C6H18O6P3RuS6 (C2/c): theory against experiment

Volume. Experiment gives 12.72 Å³/atom (298 K, diffraction). Calculations give 11.87 Å³/atom with r2SCAN+rVV10.